r2SCAN predicts that the (110) facet of scandium gallium phosphide (ScGa₇P₈) (No. 216) has a surface energy of 0.85 J/m2.

r2SCAN gives Be2SiO4 (I-4) a net magnetic moment of 0.00 μB/atom.

r2SCAN gives manganese iridium selenide (MnIr₂Se₄) (No. 10) a net magnetic moment of 0.00 μB/atom.

r2SCAN+U predicts that potassium nickel oxide (K₂Ni₂O₃) (No. 14) has a largest atomic moment of 1.60 μB, a magnetisation of 0.00 T and a lead of parallel spins over the best other order of -38 meV per magnetic atom.

r2SCAN, from the optical spectrum gives niobium sulfide (NbS₂) (No. 166) (wavelength: 633, thickness: 10) a plasma energy of the free electrons of 4.39 eV.

PBE0 predicts that SrCl₂F₄ (No. 70) has a volume of 17.8 Å³/atom.

Experimentally, Cr2P2O7 (C2/c) has a volume of 11.83 Å³/atom (140 K, diffraction). r2SCAN+U gives α1-Cr₂P₂O₇ (No. 15) a volume of 11.9 Å³/atom.

r2SCAN gives V2Os6C (P-3m1) a calculated band gap of 0.00 eV.

r2SCAN+rVV10 gives Li₂MgBi intermetallic (No. 225) a density of 4.98 g/cm³, an energy above competing phases of 155 meV/atom, a cohesive energy of 2.25 eV/atom and a states at Fermi level of 0.32 per eV per atom.

r2SCAN predicts that lithium-intercalated graphite (LiC₆) has a shear modulus of 126 GPa and a Young's modulus of 301 GPa.

anisotropic Eliashberg theory in r2SCAN predicts that Mo₄TcGeB₂ (No. 140) has a superconducting temperature by anisotropic Eliashberg theory in r2SCAN of 16.0 K.

TASK predicts that Rb2Sn2O3 (Pmmn) has a calculated band gap of 2.57 eV.

r2SCAN+rVV10 predicts that Ga4SnTe9 (P4) has a volume of 31.6 Å³/atom.

r2SCAN+DMFT at 600 K with a fixed double counting, paramagnetic, with an assumed rate for phonons predicts that FeSn intermetallic (No. 123) (double counting: fixed, bands: r2scan, kelvin: 600) (remark: with mostly assumed scattering) has a resistivity at 600 K by DMFT of 61 μΩ cm.

r2SCAN gives Cs₂TiSnW₂O₈(AsO₄)₂ (No. 143) a net magnetic moment of 0.00 μB/atom.

Boltzmann equation in r2SCAN gives pyrochlore Pt₂In₂O₇ (temperature: 300) a mean lattice thermal conductivity in r2SCAN at 300 K of 15.2 W/(m K), a lattice thermal conductivity in its worst direction at 300 K by the Boltzmann equation in r2SCAN of 15.23 W/(m K), a ratio of the best direction's lattice thermal conductivity to the worst's at 300 K by the Boltzmann equation in r2SCAN of 1.00, a mean width of the phonons, as a share of their frequency, at 300 K by the Boltzmann equation in r2SCAN of 1.20 % and a share of the lattice thermal conductivity that is tunnelling between modes at 300 K by the Boltzmann equation in r2SCAN of 3.00 %.

PBEsol gives the (01-13) facet of beryllium aluminum titanium nitride (Be₃AlTi₄N₇) (No. 156) a surface energy of 1.68 J/m2.

r2SCAN+rVV10 gives cesium strontium tin antimonide (CsSr₁₀SnSb₉) (No. 45) a density of 5.05 g/cm³, an energy above competing phases of 19 meV/atom and a cohesive energy of 3.45 eV/atom.

Boltzmann equation in r2SCAN+rVV10 predicts that MgZn3Te4 (I-42m) has a share of the lattice thermal conductivity that is tunnelling between modes at 300 K by the Boltzmann equation in r2SCAN of 0.72 %, a ratio of the best direction's lattice thermal conductivity to the worst's at 300 K by the Boltzmann equation in r2SCAN of 1.03, a lattice thermal conductivity in its worst direction at 300 K by the Boltzmann equation in r2SCAN of 12.59 W/(m K), a mean width of the phonons, as a share of their frequency, at 300 K by the Boltzmann equation in r2SCAN of 1.04 % and a mean lattice thermal conductivity at 300 K by the Boltzmann equation in r2SCAN of 12.84 W/(m K).

r2SCAN predicts that TlAgTiTe3 (Cmcm) (remark: the magnetic order is undecided) has a largest atomic moment of 0.25 μB, a magnetisation of 0.00 T, a size of the spin polarisation at Fermi level of 0.00 % and a lead of parallel spins over the best other order of -3.2 meV per magnetic atom.

r2SCAN+U predicts that BiNiO3 (P-1) has a calculated least direct gap of 1.10 eV.

r2SCAN+U predicts that copper palladium oxide (CuPd₃O₄) (No. 53) has a largest atomic moment of 0.64 μB, a magnetisation of 0.00 T and a lead of parallel spins over the best other order of -32.1 meV per magnetic atom.

HSE06 gives Na₃Te₂I (No. 194) a calculated least direct gap of 1.49 eV.

r2SCAN+rVV10 predicts that K2OsO2F4 (I4/mmm) has a highest vibration at Γ, without the longitudinal shift of 956 cm⁻¹, a share of the strongest infrared line in the strength of all of 34 %, a strength of the strongest infrared line of 624 km/mol per formula unit and a strength per volume of all the infrared lines of 13.51 km/mol per Å³.

r2SCAN gives the (111) surface of GdTaO3 (Amm2) (remark: may be polar) a surface energy of 1.60 J/m2.

r2SCAN predicts that the (001) facet of Hg₃CdGa₂S₂Cl₆ (No. 2) has a surface energy of 0.21 J/m2.

r2SCAN+rVV10 predicts that Na₃Cu₃SeS₂ (No. 63) has a formation energy of -0.76 eV/atom.

r2SCAN gives the (011) surface of Cd2Te3O8 (P1) a surface energy of 0.37 J/m2.

PBEsol predicts that HfTaCAs (No. 187) has a shear modulus of 139 GPa and a Young's modulus of 343 GPa.

r2SCAN+U predicts that Cs₃K₂BaNi₆O₁₂ (No. 2) has a largest atomic moment of 1.60 μB, a magnetisation of 0.00 T and a lead of parallel spins over the best other order of -17.5 meV per magnetic atom.

r2SCAN predicts that InSi₄P (No. 5) has a shear modulus of 40 GPa and a Young's modulus of 100 GPa.

HSE06 gives aluminum rhodium oxide (AlRhO₃) (No. 160) a calculated least direct gap of 3.89 eV.